DFT results

| Crystal | Space group | Case | Method | Volume [Å³ per atom] | experiment |
|---|---|---|---|---|---|
| tetragonal Al₂GaN₃ | P4/nmm, #129 | under biaxial strain of -1.2% in the (110) plane | DFT (PBEsol) | 8.6 | - |
| LaAg2Zn2 | Fmmm | - | HSE06 hybrid DFT | 21.4 | - |
| cubic Pt₂YCa | Fm3̄m, #225 | - | r2SCAN meta-GGA | 20.8 | - |
| orthorhombic GaInS₃ | Cmc2₁, #36 | uniaxial strain ∥ [100]: -3% | r2SCAN+D3(BJ) | 22.0 | - |
| hexagonal Mn₃Ir₃CrV | P6̄m2, #187 | uniaxial strain ∥ [112̄0]: -1% | SevenNet-l3i5 (machine-learned potential) | 12.9 | - |
| hexagonal Ti₂P | P6̄2m, #189 | - | PET-OMat-S (machine-learned potential) | 14.8 | - |
| tetragonal La₂ZnN₂ | I4/mmm, #139 | - | optB86b-vdW | 17.9 | - |
| SiGe3O8 | P1 | - | r2SCAN meta-GGA | 15.8 | - |
| trigonal Ga₂InTeSe₂ | P3m1, #156 | - | r2SCAN+D3(BJ) | 28.1 | - |
| monoclinic GaIn₂Sr₆Si₃ | C2, #5 | - | r2SCAN+SOC | 31.2 | - |
| tetragonal silver zinc phosphate | I4̄, #82 | under biaxial strain of -0.8% in the (001) plane | HSE06 hybrid DFT | 14.4 | unstrained AgZnPO4 (P21/c): volume = 14.08 Å³/atom (296 K, diffraction) |
| rhombohedral ordered CdSe₀.₆Te₀.₄ | R3m, #160 | uniaxial strain ∥ [0001]: -1.5% | DFT (PBEsol) | 30.3 | - |
| MgZrF6 | Fm-3m | - | HSE06 hybrid DFT | 15.9 | - |
| SrCr2C2 | I4/mmm | - | DFT (PBEsol) | 13.8 | - |
| cubic AgPdY₂ | Fm3̄m, #225 | - | DFT-LDA | 21.1 | - |
| rhombohedral CuPd₃Ca₂ | R3̄m, #166 | - | HSE06 hybrid DFT | 18.6 | - |
| zinc-blende beryllium selenide | - | under biaxial strain of -0.5% in the (001) plane | GFN1-xTB (tight binding) | 16.9 | - |
| hexagonal SnNi | P6₃/mmc, #194 | - | DFT-LDA | 16.2 | volume = 18.18 Å³/atom (diffraction) |
| cristobalite-type germanium oxide | P4₁2₁2, #92 | under biaxial strain of -1.5% in the (100) plane | r2SCAN meta-GGA | 14.3 | unstrained GeO2 (P42/mnm): volume = 9.26 Å³/atom (diffraction) |
| tetragonal In₂Ba₃O₆ | I4/mmm, #139 | - | r2SCAN meta-GGA | 17.4 | volume = 17.33 Å³/atom (diffraction) |
| hexagonal tantalum diboride | - | under biaxial strain of +2.4% in the (101̄0) plane | BEEF-vdW | 9.6 | unstrained TaB2 (P6/mmm): volume = 8.93 Å³/atom (diffraction) |
| tetragonal W₃Nb₂Ta | P4/mmm, #123 | - | DFT (PBEsol) | 16.5 | - |
| tetragonal AlGa₂BN₄ | P4̄2m, #111 | - | r2SCAN meta-GGA | 9.6 | - |
| trigonal ordered GeS₀.₅SeTe₀.₅ | P3m1, #156 | - | rev-vdW-DF2 | 24.1 | - |